Simulation summary

Compound & Space group & Case & lab value & Functional & Remark & Maximum zone-center phonon frequency (no LO-TO splitting) [cm⁻¹] \\
\hline
wurtzite AlP & P63mc, hexagonal & ε_biax = +2% in the (0001) plane & - & r²SCAN & without LO-TO splitting & 425 \\
zirconium silicide ZrSi & Cmmm, orthorhombic & - & - & PET-OMat-S (machine-learned potential) & without LO-TO splitting & 339 \\
MoSTe & - & 2D sheet, in-plane strain: +2%, biaxial & - & GGA-PBEsol & without LO-TO splitting & 407 \\
HgZrNSb & P3m1 & - & - & PET-MAD-S 1.6 (machine-learned potential) & doubtful: it relaxed to a cell whose proportions differ from the given one's by over 8%; without LO-TO splitting & 693 \\
Nb6CN5 & C2/m & - & - & PET-OMAD-S (machine-learned potential) & without LO-TO splitting & 744 \\
tin antimonide SnSb & P4/mmm, tetragonal & -0.75% [110] uniaxial strain & - & GGA-PBE & without LO-TO splitting & 104 \\
hexagonal diamond Si & P63/mmc, hexagonal & under biaxial strain of +4.5% in the (0001) plane, other dimensions fixed & unstrained Si (4-layer polytype, P63/mmc): highest zone-centre phonon = 516 cm⁻¹ (powder, Raman at room temperature) & DFT-LDA & without LO-TO splitting & 485 \\
InGaSeTe & Fmmm & - & - & GGA-PBE & without LO-TO splitting & 256 \\